When Cs2ZnCl4 (I4/mmm) is calculated with GGA-PBEsol, the ΔE_f is -1.7 eV/atom. In experiments on Cs2ZnCl4 (Pnma), the formation enthalpy is -1340.5 kJ/mol (298.2 K, solution calorimetry).
When K2InBiI6 (R-3) is calculated with r²SCAN, the ΔE_f is -1.1 eV/atom.
When SrPd2Al3 (P6/mmm) is calculated with GGA-PBEsol, the ΔE_f is -0.7 eV/atom.
We ran rVV10 on monoclinic Nb2 O3 S1 (Pm, monoclinic) and found that its ΔE_f is -2.1 eV/atom.
When Li3SbS4 (I-42m) is calculated with r²SCAN, the ΔE_f is -1.0 eV/atom.
When cubic Au1 Sn2 (Fm3̄m, cubic) is calculated with OFR2, the ΔE_f is -0.1 eV/atom. Measurements on Au1 Sn2 (Pbca) find a formation enthalpy of -42.5 kJ/mol (by solution calorimetry).
We ran r²SCAN on tetragonal Cu3 Nb1 Ru3 Ta1 (P4mm, tetragonal) and found that its ΔE_f is -0.1 eV/atom.
We ran RPA@r2SCAN on cubic In2 Rh1 (Fm3̄m, cubic) (remark: doubtful: it includes the strain energy of another functional's geometry) and found that its ΔE_f is -0.3 eV/atom.
When tetragonal La1 Mg2 Si2 (P4/mmm, tetragonal) is calculated with GGA-PBEsol, the ΔE_f is -0.5 eV/atom.
When tetragonal K3 Na1 O2 (P4̄m2, tetragonal) is calculated with r2SCAN+D4 (remark: doubtful: it includes the strain energy of another functional's geometry), the ΔE_f is -1.2 eV/atom.
We ran GGA-PBEsol on trigonal Bi2 Cs1 Li5 (P3m1, trigonal) and found that its ΔE_f is -0.5 eV/atom.
We ran LDA on tetragonal Mg1 Ni1 Si1 (P4/nmm, tetragonal) and found that its ΔE_f is -0.4 eV/atom.
When Ba4AsP11 (P1) is calculated with r2SCAN+D4+SOC, the ΔE_f is -0.8 eV/atom.
When In4SnGe3Bi4 (Cm) is calculated with GGA-PBEsol, the ΔE_f is 0.1 eV/atom.
When Zr4PdAu (Cmmm) is calculated with AM05 (remark: doubtful: it includes the strain energy of another functional's geometry), the ΔE_f is -0.4 eV/atom.
We ran PET-MAD-S 1.6 (machine-learned potential) on tetragonal C4 Hf3 Zr1 (P4/mmm, tetragonal) and found that its ΔE_f is -1.1 eV/atom.
We ran r2SCAN-L on NbAgCu4 (F-43m) and found that its ΔE_f is 0.1 eV/atom.
When MgMn2Se2Te (Imm2) is calculated with TM (remark: not the ground state; doubtful: it includes the strain energy of another functional's geometry), the ΔE_f is -0.5 eV/atom.
We ran r2SCAN+rVV10 on rhombohedral S2 Se2 Sn1 W1 (R3m, rhombohedral) and found that its ΔE_f is -0.4 eV/atom.
We ran MS-PBEl on orthorhombic Ag1 W3 (Immm, orthorhombic) (remark: doubtful: it includes the strain energy of another functional's geometry) and found that its ΔE_f is 0.6 eV/atom.
We ran HSE on hexagonal Ag2 Hf1 (P6/mmm, hexagonal) and found that its ΔE_f is 0.1 eV/atom.
We ran r2SCAN+rVV10 on trigonal Bi1 Se3 Si1 (P3̄1m, trigonal) and found that its ΔE_f is -0.5 eV/atom.
When monoclinic B1 Ge1 P1 Si1 (Cc, monoclinic) is calculated with RPA@r2SCAN, the ΔE_f is -0.1 eV/atom.
When tetragonal Al1 C1 Sn1 Y2 (P4/mmm, tetragonal) is calculated with HSE, the ΔE_f is -0.6 eV/atom.